Simulation summary

Calculations on Li$_2$MnO$_2$ (space group Fdd2) with r2SCAN yield a density ρ of 3.32 g/cm3, an energy relative to competing phases of 48 meV per atom and an atomization energy per atom of 4.33 eV/atom. Calculations on HgPtF6 (space group No. 166) with r2SCAN yield a cell volume per atom of 12.5 Å³/atom. With r2SCAN+U, we obtain for NaCrTc$_2$O$_6$ (space group R3) a ΔE$_f$ of -1.90 eV/atom. With PBE, we obtain for 4H-barium manganite a ΔE$_f$ of -2.28 eV/atom. With r2SCAN, we obtain for RbNiO2 (space group I-42d) an O p character of the valence band edge of 52 %. Calculations on LiAlSiI$_8$ (space group P2$_1$3) with r2SCAN yield a ΔE$_f$ of -0.72 eV/atom. Calculations on KMnCl$_4$ (space group R$\bar{3}$) with PBE yield a net magnetization of 0.67 μB/atom. Calculations on MnO (space group P42/mnm) with r2SCAN yield a largest atomic magnetic moment of 3.86 μ_B, a magnetic polarization J of 0.00 T and a magnetic energy difference ΔE = E$_{other}$ − E$_{FM}$ (lowest-energy other order) of -202 meV per magnetic atom. As measured, MnO (Fm-3m) has an ordered moment of 5 μB (for Mn, neutron diffraction). With r2SCAN+U, we obtain for BaMnFe$_3$O$_7$ (space group P3) a density ρ of 4.91 g/cm3 and an energy relative to competing phases of 22 meV per atom. Calculations on RbLi2SbS4 (space group No. 121) with HSE06 yield a calculated band gap E$_g$ of 3.34 eV. With PBE, we obtain for K$_2$Ca$_3$Bi$_3$ (space group P6$_3$/mcm) a calculated band gap E$_g$ of 0.00 eV. With r2SCAN+U+rVV10, we obtain for Cs$_3$MnCl$_5$ (space group I4/mcm) a cell volume per atom of 33.8 Å³/atom. Calculations on Ba$_4$O$_3$(OH)$_2$ (space group P$\bar{3}$m1) with r2SCAN+rVV10 yield a calculated band gap E$_g$ of 2.79 eV. Calculations on VCr$_2$B$_2$C (space group Cmmm) with r2SCAN (remark: the magnetic order is undecided) yield a net magnetization of 0.00 μB/atom. With r2SCAN+rVV10, we obtain for BaMg$_2$P$_2$ (space group I4/mmm) a cell volume per atom of 23.8 Å³/atom. Calculations on NaPdF$_4$ (space group P2$_1$/c) with r2SCAN yield a largest atomic magnetic moment of 0.54 μ_B and a magnetic polarization J of 0.00 T. Calculations on 2H-barium cobaltite (space group P6$_3$/mmc) with r2SCAN+U+rVV10 yield a ΔE$_f$ of -1.96 eV/atom. Calculations on CaSnSiO$_5$ (space group P$\bar{1}$) with r2SCAN yield a G-modulus of 60 GPa and a Young's modulus (Y) of 154 GPa. With r2SCAN, we obtain for Mg$_2$MnZn (space group F$\bar{4}$3m) a calculated band gap E$_g$ of 0.00 eV. Calculations on MnAu$_4$ (space group P$\bar{3}$m1) with r2SCAN yield a ΔE$_f$ of -0.08 eV/atom. With PBE+D3, we obtain for AgSe$_2$O$_5$ (space group C2/c) a ΔE$_f$ of -0.54 eV/atom. With PBE, we obtain for CuGaCl4 (space group I-4) a cell volume per atom of 28.9 Å³/atom. Measurements on CuGaCl4 (P-42c) find a volume of 24.90 Å³/atom (288 K, diffraction). With HSE06, we obtain for K6BeSi8 (space group Pa-3) a calculated smallest direct gap of 2.29 eV. With r2SCAN, we obtain for NaOsO$_3$ (space group R$\bar{3}$c) a largest altermagnetic band splitting of 0.18 eV, a mean altermagnetic spin-splitting energy ⟨ΔE⟩ of 0.042 eV and an altermagnetic (AM) stabilisation energy ΔE = min(E$_{non}$-AM) − min(E$_{AM}$) of 135.5 meV per magnetic atom.